formula	symmetry	case	observed	theory	remark	largest spin moment on one atom [μB]
Eu2 O2 S1	No. 164	-	-	PBEsol+U	-	5.934
Er1 Se2 Tl1	No. 166	(11-20) facet, 4.1 Å thick film	-	r²SCAN	-	2.961
rock-salt cerium antimonide	-	(001) facet, 15.7 Å thick film	-	LDA (VWN)	-	0.789
F6 Fe1 Mg1 Sn1	No. 5	-	-	r2SCAN+rVV10	-	3.517
K2RuOsO2Cl8	P-1	-	-	HSE06+D3(BJ)	-	1.502
ScAg2CoF7	Imma	-	-	r²SCAN	not the ground state	2.656
Ni1 O2 Rb3	-	(100) slab, about 9 Å thick, with sodium in place of the outermost rubidium	-	HISS	-	0.968
rock-salt neodymium phosphide	-	(001) facet, 5.8 Å thick film	-	HSEsol	-	2.865
Ag2 Cr2 S6 Sb1	No. 12	(010) facet, 5.4 Å thick film	-	r²SCAN	-	2.711
Ag2CrBr6	R-3	sheet, 1 layer	-	HSEsol	-	3.070
VSiO3	C2/c	(001) surface, 7.4 Å film	-	GGA-PBEsol	not the ground state	1.952
Mo1 N32 Pt15	No. 148	-	-	r²SCAN	doubtful: the moment doesn't fit the electron count, so bands are partly filled on this k-mesh	1.624
Ca1 La2 O6 Ru1	No. 14	-	-	r²SCAN	-	1.308
Br4 Cl2 Mn1 Tl2	No. 139	(101) facet, 11.4 Å thick film	-	r2SCAN+rVV10	-	3.098
C6 N6 Ni1 Pt1	No. 225	-	-	r²SCAN	-	1.684
Pt3 S4 Se4 V1	-	2D form	-	r²SCAN	-	1.271
fergusonite gadolinium tantalate	No. 15	-	-	PBEsol+U	-	6.848
Fe2 Hf1 O9 Sr3	No. 164	manganese-on-iron substitution, 1 of 6 replaced	-	r2SCAN+rVV10	doubtful: the cells may differ in a second way, such as a distortion that only some of them made, so their differences needn't come from the stated change	3.566
LiLa2FeO6	R-3	-	-	PBEsol+U	not the ground state	3.004
haydeeite (MgH6Cu3O6Cl2)	-	-	-	GGA-PBEsol	-	0.630
FeF2 (ferrous fluoride)	No. 60	(001) facet, 9.8 Å thick film	-	GGA-PBEsol	not the ground state	3.524
F2 Mn1 S2 Sr2	No. 115	-	-	r²SCAN	-	4.261
kaliochalcite (KH3Cu2S2O10)	-	-	-	mTASK	-	0.737
V3CoGaSe8	R3m	-	-	GGA-PBEsol	-	0.609
O6 U1 V2	No. 162	-	-	r²SCAN	-	1.446
F3 In1 Mn1	No. 40	(100) facet, 6.1 Å thick film	-	HSEsol	not the ground state	4.351
cubic perovskite RbUO3	-	-	ordered moment 0.2 μB (for U, low-temperature neutron powder diffraction)	BEEF-vdW	-	1.068
Br6 K2 V1	No. 12	(001) facet, 11.8 Å thick film	-	HSE	-	1.062
Mn4 N3 Zn1	No. 194	-	-	HISS	-	4.006
wurtzite-stannite Cu2MnSiSe4	-	-	-	rVV10+U	-	4.514
HoOF (holmium oxyfluoride)	No. 166	-	-	r²SCAN	-	3.936
As1 Cr1 Se1	No. 29	-	-	GGA-PBEsol	-	2.856